| Compound | Space group | Case | observed | Theory | Remark | Result |
|---|---|---|---|---|---|---|
| 1T-SSeSn | - | - | - | rev-vdW-DF2 | - | elastic stiffness constant C33 28.88 GPa; elastic stiffness constant C44 10.29 GPa |
| montroydite (mercury monoxide) | Pnma, No. 62 | - | volume = 16.07 Å³/atom (diffraction) | PBE+D4 | - | atomic volume 17.0 Å^3/atom |
| Ca2ZnO2Cl2 | I4/mmm | - | - | PBEsol | without LO-TO splitting | highest-frequency Γ mode without LO–TO splitting 597 cm^-1 |
| Ba₅O₆Sn | - | free-standing 2D crystal | - | PBE | doubtful | CBM depth below vacuum 0.91 eV |
| zirconium silicon telluride (ZrSiTe) | P4/nmm, No. 129 | - | - | LDA+SOC | doubtful | density of states within about 0.2 eV of the Fermi energy 0.096 states/eV per atom |
| lead nickel tungstate (Pb₂NiWO₆) | Fm3̄m, No. 225 | - | - | HSE06 | - | calculated band gap 3.59 eV |
| HfO₅W | Amm2, No. 38 | - | - | PBEsol | - | atomic volume 14.0 Å^3/atom |
| luzonite-type As₄GaIn₃ | P4̄3m, No. 215 | - | - | LDA | - | enthalpy of formation -0.22 eV per atom |
| As₂Co₂FeO₉ | I4cm, No. 108 | - | - | PBE+U | - | net magnetic moment μ 0.14 Bohr magnetons per atom |
| BiNaSe₂ | R3̄m, No. 166 | - | - | r2SCAN | doubtful | orientationally averaged effective hole mass (harmonic average) 0.692 m_0 |
| In2GaAlO6 | P-6m2 | - | - | PBE | - | unit-cell parameter a 3.329 Å; cell length c 12.12 Å; calculated density 6.028 g/cm³; average nearest-neighbor distance 1.985 Å; shortest O–X distance (X in the first shell) 1.888 Å; longest O–neighbour distance in the first coordination sphere 2.207 Å |
| AlCu₂InO₄ | P3̄m1, No. 164 | - | - | PW91 | - | atomic volume 12.2 Å^3/atom |